Calculated properties

Calculations on HgMgS$_2$ (Pmn2$_1$) with HSE06 yield a computed smallest direct gap of 2.673 eV.
Calculations on CuO$_3$Si (Pmma) (ε_[010] = -1.5%, uniaxial) with r2SCAN+rVV10 (remark: not the ground state) yield a net moment of 0.20 μB/atom.
With HLE17, we obtain for Ba2MgF6 (I4/mmm) a mean electron mass of 0.83 m_e.
Experiment gives AgGaSe2 (I-42d) a volume of 24.26 Å³/atom (diffraction). With PET-MAD-S 1.6 (machine-learned potential), we obtain for chalcopyrite AgGaSe$_2$ (I$\bar{4}$2d) a volume of 24.9 Å³/atom.